DFT results

When V<sub>F</sub> (q = 0) in Rb<sub>2</sub>IrF<sub>6</sub> (space group P-3m1) (simulation box of 27 atoms) is calculated with r2SCAN, the total spin moment per cell is 0.310 μB and the largest on-site spin moment is 0.448 μB.
When Li substituting for Cu in B2 CuPd (space group Pm-3m) (1 in 16) is calculated with MACE-MPA-0 (machine-learned potential), the ΔE<sub>sub</sub> is -0.74 eV.
When hcp Cu is calculated with SevenNet-l3i5 (machine-learned potential), the mean atomic volume is 11.8 A^3/atom. Experiment gives Cu (Fm-3m) a volume of 11.60 Å³/atom (diffraction).
We ran PBE on Ta<sub>Nb</sub> in TiNbC (space group P3m1) (site fraction 1/9) and found that its ΔE<sub>sub</sub> is -0.11 eV.
When Cu<sub>2</sub>CoSnS<sub>4</sub> (space group I-42m) is calculated with PBEsol, the largest on-site spin moment is 1.787 μB.
We ran LDA on a neutral Si vacancy (site 6 of 7) in Ge5Si7 (space group P3m1) (36-atom cell) (remark: doubtful) and found that its total spin moment per cell is 0.223 μB and its largest on-site spin moment is 0.045 μB.
We ran LDA on YSc2InN4 (space group I-4m2) (remark: doubtful: it includes the strain energy of another functional's geometry) and found that its ΔH<sub>f</sub> is -1.85 eV/atom.
We ran PBE on orthorhombic PtSi (space group Pnma) and found that its ΔH<sub>f</sub> is -0.67 eV/atom. When it is measured, the formation enthalpy is -120 kJ/mol (298.15 K).
We ran PBE on the NbW(100) surface (space group Cmmm) (11.3 Å slab) and found that its density of states N(E) averaged over approximately E<sub>F</sub> ± 0.2 eV is 1.201 states/eV per atom.
When the TiNiSi<sub>2</sub>(100) surface (space group Pmn2<sub>1</sub>) (7.6 Å slab) is calculated with LDA, the density of states N(E) averaged over approximately E<sub>F</sub> ± 0.2 eV is 0.472 states/eV per atom.
We ran r2SCAN on Pb<sub>Al</sub> in ScAlO<sub>3</sub> (space group R3c) (x_Pb = 12.5%) and found that its calculated energy of the lowest unoccupied state relative to the highest occupied state is 0.503 eV.
We ran PBE on the α-Bi(11-20) surface (6.9 Å slab) and found that its mean distance to the closest neighbouring atom is 2.948 Å, its z<sub>max</sub> − z<sub>min</sub> of the slab's atomic positions is 4.291 Å and its minimum interatomic distance is 2.856 Å.